| Crystal | Symmetry | System | Theory | Remark | Result | experiment |
|---|---|---|---|---|---|---|
| Mg-Rh-Au compound Mg₄RhAu₃ | Im3̄m | - | PET-OMAD-S (machine-learned potential) | - | atomic volume 16.4 Å³/atom | - |
| delafossite CuRhO2 | R-3m | - | PBE | - | atomic volume 12.1 Å³/atom | volume 11.71 Å³/atom (diffraction) |
| zinc-blende CdS | F-43m | - | LDA | - | atomic volume 24.0 Å³/atom | volume 24.81 Å³/atom (diffraction) |
| Zr-Al compound Zr₃Al | Pm3̄m | - | PBEsol | - | room-temperature resistivity 31.8 μΩ·cm | resistivity 93 μΩ cm (293 K) |
| Li₂Zn₂AsP | P4̄m2 | 1/1 superlattice | r2SCAN | - | calculated VBM–CBM gap 1.30 eV | - |
| A15 Mo₃Si | - | - | PBEsol | without LO-TO splitting | highest Γ-point phonon frequency 340 cm^-1 | - |
| CaCN2 | R-3m | on the lattice of CdCN2 | optB88-vdW | without LO-TO splitting | highest Γ-point phonon frequency 2040 cm^-1 | unstrained CaCN2 (R-3m): highest zone-centre phonon 2031 cm⁻¹ (powder, IR absorption) |
| NaInSe2 | C2/m | - | PET-OMAD-S (machine-learned potential) | - | atomic volume 23.8 Å³/atom | NaInSe2 (R-3m): volume 23.79 Å³/atom (diffraction) |